Simulation summary

* Fe7Mn6 in No. 166, (10-14) surface plane: r²SCAN γ_surf 2.2 J/m²
* LiZrSb in P4/nmm, (112) surface: r²SCAN work function Φ 3.4 eV
* GaIrTh in No. 189: r²SCAN theoretical density 13.31 g/cm3, energy relative to competing phases -56 meV per atom, cohesive energy (E_coh) 6.29 eV/atom, electronic DOS g(E_F) 0.57 per eV per atom
* Zn2TeS in Cm: HSE calculated minimum direct band gap 2.15 eV
* AlB2-type YB2 in No. 191: r²SCAN+rVV10 formation energy from the elements -0.7 eV/atom
* VIn2O5 in No. 62: HSE (remark: the magnetic order is undecided) total magnetic moment per atom 0.1 μB/atom
* orthorhombic ZnSb in Pbca: r²SCAN volume 24 Å³/atom [expt.: volume 24.41 Å³/atom (diffraction)]
* ZnFe3 in No. 221: r²SCAN elongation of the equilibrium crystal habit 1, flatness of the equilibrium crystal shape 1, area fraction of the dominant facet family in the Wulff shape 25 %, weighted surface energy of the Wulff shape 2.218 J/m², 5 nm particle formation energy 0.220 eV/atom, sphericity of the Wulff shape 0.98
* Al4CdAs4S in No. 160: r²SCAN+rVV10 total magnetic moment per atom 0.0 μB/atom
* MgPbI4 in No. 10, (100) surface plane: HSE06, as a correction to r²SCAN+rVV10 IP (HSE06) 6.27 eV, E_vac − E_CBM (HSE06, most stable face) 3.02 eV
* V3AgO8 in No. 12: r²SCAN+rVV10 volume 13 Å³/atom
* LaBa3O4 in No. 12: r²SCAN elongation of the equilibrium crystal habit 1.02, flatness of the equilibrium crystal shape 1.092, area fraction of the dominant facet family in the Wulff shape 27 %, weighted surface energy of the Wulff shape 0.43 J/m², 5 nm particle formation energy -2.788 eV/atom, sphericity of the Wulff shape 0.90
* ZrPbO4 in No. 88: r²SCAN compression modulus 172 GPa
* KSbTe2 in No. 166: r²SCANh volume 36 Å³/atom
* RbHf2Se6 in Immm: r²SCAN compression modulus 49 GPa
* Ti6PrAs7O24 in No. 1: r²SCAN (remark: 4f levels left out) calculated band-gap energy 2.4 eV
* TaCuO3 in No. 12: HSE06 with spin-orbit coupling where it matters, over all directions conduction-band effective mass 4.72 m_e
* LuSr4Ba11O16 in No. 139, (103) surface plane: r²SCAN γ_surf 0.5 J/m²
* double perovskite CaSr2TeO6, (011) surface plane: r²SCAN (remark: perhaps lowered by a distortion) γ_surf 1.3 J/m²
* schafarzikite-type ZnSb2O4: r²SCAN volume 16 Å³/atom [expt.: volume 15.28 Å³/atom (diffraction)]
* Cd2Ge2SbAs3 in C2: r²SCAN+rVV10 formation energy from the elements -0.1 eV/atom
* Zn3Sr2As2O2 in No. 139: r²SCAN+rVV10 theoretical density 5.90 g/cm3, energy relative to competing phases -12 meV per atom, cohesive energy (E_coh) 3.81 eV/atom
* Cd2Li2O3 in No. 166: HSE calculated minimum direct band gap 2.46 eV, calculated SOC-corrected band gap 2.45 eV
* CoDySi2 in No. 63: RPBE (remark: +1.77 eV on another face) RPBE adsorption energy difference E_ads(H) − E_ads(S) 1.48 eV